FeCo₃Zn₄ (P4/mmm) by r2SCAN => V/N 12.3 A^3/atom
Tl₂Al₂Se₃S (Pm) by r2SCAN => absorption edge at α = 10 μm⁻¹ 3.068 eV, optical reflectivity at a wavelength of 589 nm 20.07 %, RI at 589 nm 2.623, imaginary part of the refractive index at 589 nm 0.000, imaginary part of the refractive index at 193 nm 1.656
SrGaAlS₄ (P4/nbm) by r2SCAN => ΔH_f -1.54 eV atom⁻¹
InGeSb (Cm) by r2SCAN => ΔH_f 0.14 eV atom⁻¹
Pb2CdSnSe4 (R3m) by PET-MAD-S 1.6 (machine-learned potential) (remark: without LO-TO splitting) => highest-frequency Γ mode without LO–TO splitting 164 cm^-1
Hf7NbC2N2 (Pmm2) by MACE-MPA-0 (machine-learned potential) => V/N 15.7 A^3/atom
C₁₆H₆F₄N₂O₂ (P2₁/c), at a pressure of 2 GPa by rVV10 (remark: doubtful: two programs disagree under rVV10) => electron band mass 3.81 m₀
Ca₄Ni₄Si₃Ge (R3), biaxial ε_∥ = +3%, (0001) plane by HSE06 => electronic density of states near the Fermi level (within about 0.4 eV) 0.260 states/eV per atom, ΔE vs. the undeformed cell 13.88 meV per atom, average in-plane stress (σ_xx + σ_yy)/2 (tensile > 0) 3.633 GPa
Cu6MgGe (Amm2) by PBEsol => electronic density of states near the Fermi level (within about 0.4 eV) 0.289 states/eV per atom, energy relative to the ordered P4/mmm structure 3.804 meV per atom
Cr₂AuSe₄ (Fd3̄m) by r2SCAN => ΔH_f -0.61 eV atom⁻¹
Li3MgRe2Pd18 (I4mm) by r2SCAN+rVV10 (remark: doubtful: it includes the strain energy of another functional's geometry) => ΔH_f -0.13 eV atom⁻¹
RuO₂ (P4₂/mnm) by GFN1-xTB (tight binding) => V/N 10.6 A^3/atom; vs expt.: volume = 10.45 Å³/atom (diffraction)